Within GGA-PBEsol, KRhSe2 (space group R-3m) is found to have an enthalpy of formation of -0.73 eV atom⁻¹.
Within evGW0@r2SCAN, monoclinic MgCdHgZnS4 (space group No. 6) is found to have a calculated direct gap Eg,dir of 2.494 eV.
triclinic InS3 (space group No. 1) was studied in DFT-LDA, where its mh* (harmonic average over directions) equals 1.101 m_e and its highest Gamma-point phonon wavenumber of the calculated cell equals 440.8 cm⁻¹.
orthorhombic Mg2CdZnSe4 (space group No. 38) was studied in DFT-LDA, where its volume equals 24.9 A^3/atom.
hexagonal VHfS4 (space group No. 187) was studied in r2SCAN+D3(BJ), where its enthalpy of formation equals -1.30 eV atom⁻¹.
Within DFT-LDA, rock-salt GaN (space group Fm-3m) is found to have an enthalpy of formation of -0.36 eV atom⁻¹. As measured, GaN (P63mc) has a formation enthalpy of -100 kJ/mol.
tetragonal MgLaSn (space group No. 139) was studied in r2SCAN meta-GGA, where its polarization-averaged intraband plasma energy equals 2.369 eV, its Drude plasma frequency for light polarized in the basal plane equals 2.496 eV, its c-axis Drude plasma frequency equals 2.091 eV, its product of resistivity and electron mean free path, averaged over directions equals 32.42 10⁻¹⁶ Ω m², its ab-plane ρ × λ equals 32.64 10⁻¹⁶ Ω m² and its (ρλ)_c equals 31.99 10⁻¹⁶ Ω m².
Within HLE17, orthorhombic FePt2 (space group No. 71) is found to have a net magnetic moment μ of 1.28 Bohr magnetons per atom.
Cd2ZnSeTe2 (space group I-4m2) (+2.4% shear strain between [001] and [100]) was studied in HSE06 hybrid DFT, where its calculated direct gap Eg,dir equals 1.452 eV, its strain energy equals 1.367 meV/atom and its shearing stress (τ) equals 0.588 GPa.
rhombohedral Mg4RhPd2Au (space group No. 166) was studied in TM, where its calculated band gap Eg equals 0.00 eV.
Ti4AsN2S (space group P-6m2) was studied in MACE-MPA-0 (machine-learned potential), where its enthalpy of formation equals -1.45 eV atom⁻¹.
Within r2SCAN meta-GGA, orthorhombic PtGe (+1.5% biaxial strain in the (001) plane) is found to have a calculated band gap Eg of 0.00 eV. In experiments on unstrained PtGe (B31, Pnma), the band gap is 0 eV (a metal, no gap).
Sn5Ge4C3 (space group P3m1) was studied in SCAN+rVV10, where its N(E) within ~0.4 eV of EF equals 0.373 states/eV per atom.
tetragonal NaAlO2 (space group No. 122) was studied in vdW-DF (remark: without LO-TO splitting), where its top zone-centre optical mode equals 764 cm⁻¹.
trigonal Mg2In2S2Se3 (space group No. 164) was studied in HSE06+D3, where its calculated direct gap Eg,dir equals 1.640 eV.
trigonal KAsS2 (space group No. 164) was studied in DFT-LDA, where its mh* (harmonic average over directions) equals 0.822 m_e, its GH equals 31.80 GPa, its VRH Young's modulus equals 80.04 GPa, its elastic constant C11 equals 97.89 GPa and its elastic constant C12 equals 33.99 GPa.
Within SCAN+rVV10, tetragonal Y2Pd2O5 (space group No. 84) is found to have a calculated band gap Eg of 1.64 eV.
Within r2SCAN meta-GGA, Nb3Cu (space group Cmmm) (on the lattice of Nb3Pd) is found to have a N(E) within ~0.2 eV of EF of 0.833 states/eV per atom, a Fermi-surface average of vF of 4.288 10⁵ m/s, a polarization-averaged intraband plasma energy of 5.747 eV and a product of resistivity and electron mean free path, averaged over directions of 8.397 10⁻¹⁶ Ω m².
tetragonal Sc2MnAgC (space group No. 123) (+1.5% uniaxial strain along [001]) was studied in DFT-LDA, where its net magnetic moment μ equals 0.00 Bohr magnetons per atom.
Within GGA-PBEsol, orthorhombic Ba2Y2AgAuSe2Te4 (space group No. 38) is found to have a mh* (harmonic average over directions) of 0.266 m_e, a GH of 25.42 GPa, a VRH Young's modulus of 64.44 GPa, a polycrystalline Poisson's ratio ν (Hill average) of 0.268 and an aggregate compressional wave velocity VP of 3.420 km/s.
rhombohedral LaCu2Al (space group No. 166) was studied in HSE06 hybrid DFT, where its elastic constant C13 equals 51.10 GPa, its elastic constant C33 equals 75.95 GPa, its elastic constant C44 equals 22.71 GPa, its polycrystalline Poisson's ratio ν (Hill average) equals 0.313, its aggregate compressional wave velocity VP equals 4.262 km/s and its transverse wave speed cT in a polycrystalline solid equals 2.223 km/s.
tetragonal Al4C2SSe (space group No. 82) was studied in r2SCAN meta-GGA, where its electron band mass equals 0.32 m_e.
monoclinic Cu2Ga2STe3 (space group No. 5) (-1% biaxial strain in the (001) plane) was studied in N12, where its calculated band gap Eg equals 0.66 eV.
rhombohedral AgCuF6 (space group No. 148) (+2.4% biaxial strain in the (11-20) plane) was studied in HSE06 hybrid DFT, where its net magnetic moment μ equals 0.00 Bohr magnetons per atom.
n = 2 Ruddlesden–Popper Sr3Ti2O7 was studied in MACE-MPA-0 (machine-learned potential), where its volume equals 13.3 A^3/atom. In the lab, it shows a volume of 12.92 Å³/atom (diffraction).
Within r2SCAN+rVV10, monoclinic NiCu2Sn4 (space group No. 12) (+2% uniaxial strain along [001]) is found to have a N(E) within ~0.2 eV of EF of 0.338 states/eV per atom, a strain energy of 2.605 meV/atom and a uniaxial stress (tension positive) of 2.068 GPa.
Within HSE12s, SrLaCuIn (space group F-43m) is found to have a N(E) within ~0.2 eV of EF of 0.667 states/eV per atom and a Fermi-surface average of vF of 4.251 10⁵ m/s.
Within rSCAN, tetragonal CaCo2Si2 (space group No. 139) (on the lattice of CaAg2Si2) is found to have a net magnetic moment μ of 0.30 Bohr magnetons per atom.
cubic Ti2NbSn (space group No. 225) was studied in GGA-PBEsol (remark: without LO-TO splitting), where its top zone-centre optical mode equals 253 cm⁻¹.
TiNbMoP3 (space group R3) was studied in r2SCAN+SOC, where its enthalpy of formation equals -1.01 eV atom⁻¹.
Within GGA-PBEsol, ScHfZr3 (space group Cm) (+2.4% biaxial strain in the (001) plane, other dimensions held) is found to have a N(E) within ~0.2 eV of EF of 1.519 states/eV per atom, a strain energy of 15.88 meV/atom and a mean biaxial stress (tension positive) of 4.462 GPa.
monoclinic Na2YScSeS3 (space group No. 6) was studied in r2SCAN meta-GGA, where its ρ equals 3.333 g/cm^3, its mean nearest-neighbour distance equals 2.715 Å, its lattice parameter a equals 6.777 Å, its b-axis lattice constant equals 3.912 Å, its lattice parameter c equals 7.056 Å and its lattice parameter β (conventional cell) equals 109.0 deg.